Calculated properties

* TiZrPtS6, sheet, strained +3% along both in-plane axes: DFT-HSE06 calculated bandgap energy 1.9 eV
* Sn2LaRbO6 (No. 121): SevenNet-l3i5 (machine-learned potential) mean atomic volume 14 A^3/atom
* Nb4CO3 (Pmmm), on the lattice of Nb4CN3: DFT-PBE (remark: doubtful: the k-mesh, or the interpolation on it, may be too coarse) electronic density of states near the Fermi level (within about 0.2 eV) 0.515 states/eV per atom
* Mo2CuNiAl8 (P4/mmm): DFT-r2SCAN electronic density of states near the Fermi level (within about 0.4 eV) 0.179 states/eV per atom
* Bi2Te2S (No. 166), under biaxial strain of +0.8% in the (0001) plane: DFT-r2SCAN calculated bandgap energy 0.2 eV; vs measured: unstrained Bi2Te2S (R-3m): band gap 0.22 eV (polycrystal, from the Seebeck coefficient against temperature)
* IrSbS (No. 29): DFT-PBEsol ε(0) 21
* cubic perovskite AlLaO3, under biaxial strain of +2% in the (111) plane, other dimensions fixed: GW (G0W0@PBE) calculated direct band gap 4.803 eV; vs measured: unstrained AlLaO3 (R-3c): band gap 5.6 eV (single crystal, optical measurement)
* 3R-MoS2 (R3m), -1.5% biaxial strain in the (0001) plane: GW (G0W0@PBE) calculated direct band gap 2.510 eV